Calculated properties

[PET-OMAD-S+D3(BJ) (machine-learned potential)] ε-indium monoselenide (P6̄m2), +2.4% [0001] uniaxial strain: cell volume per atom = 27.8 A^3/atom
[r²SCAN] ordered In₀.₇₅Al₀.₂₅Sb (Amm2): cell volume per atom = 33.7 A^3/atom
[MACE-MPA-0 (machine-learned potential)] 3R-silver indium oxide, +1% [112̄0] uniaxial strain: cell volume per atom = 15.7 A^3/atom; vs experimental value: unstrained AgInO2 (R-3m): volume 14.63 Å³/atom (diffraction)
[PET-OMat-S (machine-learned potential)] rocksalt calcium telluride: cell volume per atom = 32.8 A^3/atom; vs experimental value: volume 31.93 Å³/atom (diffraction)